Simulation summary

Crystal & Symmetry & System & Method & Remark & Mean atomic volume [Å³/atom] & experiment \\
\hline
rutile ruthenium dioxide & - & - & MACE-MPA-0 (machine-learned potential) & - & 11.0 & volume 10.45 Å³/atom (diffraction) \\
Mo2TaNbAs6 & Cm & - & PET-MAD-S 1.6 (machine-learned potential) & - & 18.5 & - \\
La2RuScSe6 & Fm-3m & at 1 GPa & PBEsol & - & 23.6 & - \\
YbI2 & Pnnm & - & HSE06 & - & 41.2 & - \\
MoCu2 & I4/mmm & - & r²SCAN & - & 12.9 & - \\
Cu2PbSeTe2 & Cmc21 & - & r²SCAN & - & 28.1 & - \\
MnPt9Au2 & P4/mmm & +0.75% biaxial strain in the (100) plane & PBEsol & - & 15.2 & - \\
MnFe3PtNi3 & Cm & - & r²SCAN & not the ground state; doubtful & 12.3 & - \\
ZrNiGa & P-62m & - & r²SCAN & - & 15.5 & - \\
pyrite-type lead dioxide & - & - & LDA & - & 12.6 & PbO2 (P42/mnm): volume 13.88 Å³/atom (diffraction) \\
YScGa2N4 & R3m & - & r²SCAN & - & 11.2 & - \\
NbRu & P4/nmm & - & r²SCAN & - & 16.0 & NbRu (P4/mmm): volume 15.21 Å³/atom (diffraction) \\
TiCoPtAl & Pmma & -0.75% uniaxial strain along [010] & SevenNet-0 (machine-learned potential) & - & 14.1 & - \\
Hf2ZrMo3N6 & P-62m & - & MS-B86bl & - & 11.0 & - \\
zinc metasilicate (ZnSiO3) & Amm2 & - & HSE06 & - & 13.1 & ZnSiO3 (C2/c): volume 11.05 Å³/atom (diffraction) \\
In4GaSb4As & I-4m2 & - & PBEsol & - & 32.1 & - \\